Volume, by material and method

C2H14N6O6P2Zn (Fdd2)
- calculated, r2SCAN+rVV10: 9.93 Å³/atom
- expt.: 10.20 Å³/atom (298 K, diffraction)

CaZn2As2 (P-3m1)
- calculated, HSE06: 21.14 Å³/atom
- calculated, PBE: 21.41 Å³/atom
- calculated, r2SCAN: 20.81 Å³/atom
- expt.: 21.03 Å³/atom (diffraction)

WSF4 (Pca21)
- calculated, r2SCAN+rVV10: 17.25 Å³/atom
- calculated, r2SCAN+U+rVV10: 17.28 Å³/atom
- expt.: 18.40 Å³/atom (diffraction)

Ca2Os3B5 (C2)
- calculated, r2SCAN: 13.97 Å³/atom
- calculated, PBE: 14.15 Å³/atom
- expt.: 14.06 Å³/atom (diffraction)

CaAl2SiO4(OH)4 (I41/a)
- calculated, r2SCAN: 8.85 Å³/atom
- expt.: 8.92 Å³/atom (diffraction)

C18H22N4O4 (P-1)
- calculated, r2SCAN+rVV10: 8.63 Å³/atom
- expt.: 9.08 Å³/atom (120 K, diffraction)
- expt.: 9.19 Å³/atom (120 K, diffraction)

V3Rh (Pm-3n)
- calculated, LDA: 12.83 Å³/atom
- calculated, HSE06: 13.15 Å³/atom
- calculated, PBEsol: 13.13 Å³/atom
- expt.: 13.54 Å³/atom (diffraction)

Yb3Ag2 (P4/mbm)
- calculated, r2SCAN: 26.57 Å³/atom
- expt.: 28.49 Å³/atom (diffraction)

Gd3NiSi2 (Pnma)
- calculated, r2SCAN: 22.4 Å³/atom
- expt.: 22.32 Å³/atom (diffraction)

C5H7BClNO2 (Pc)
- calculated, r2SCAN+rVV10: 9.98 Å³/atom
- expt.: 10.33 Å³/atom (90 K, diffraction)
- expt.: 10.64 Å³/atom (293 K, diffraction)

C9H7BrO2 (P1)
- calculated, r2SCAN+rVV10: 9.91 Å³/atom
- expt.: 10.38 Å³/atom (100 K, diffraction)

KNaCuSi4O10 (P-1)
- calculated, r2SCAN+U: 13.37 Å³/atom
- calculated, r2SCAN: 13.41 Å³/atom
- expt.: 13.42 Å³/atom (diffraction)
- expt.: 13.44 Å³/atom (diffraction)

theta-Al2O3 (C2/m)
- calculated, HSE06: 9.34 Å³/atom
- calculated, PBEsol: 9.431 Å³/atom
- calculated, LDA: 9.218 Å³/atom
- expt.: 9.37 Å³/atom (diffraction)

K2ZnP2O7 (P42/mnm)
- calculated, r2SCAN: 14.57 Å³/atom
- calculated, r2SCAN+rVV10: 14.29 Å³/atom
- expt.: 14.56 Å³/atom (diffraction)

C12H16FeN2O8 (P-1)
- calculated, r2SCAN+rVV10: 8.49 Å³/atom
- expt.: 9.07 Å³/atom (293 K, diffraction)

orthorhombic NiGe
- calculated, HSE06: 13.17 Å³/atom
- calculated, PBEsol: 13.12 Å³/atom
- calculated, r2SCAN: 13.29 Å³/atom
- expt.: 13.40 Å³/atom (diffraction)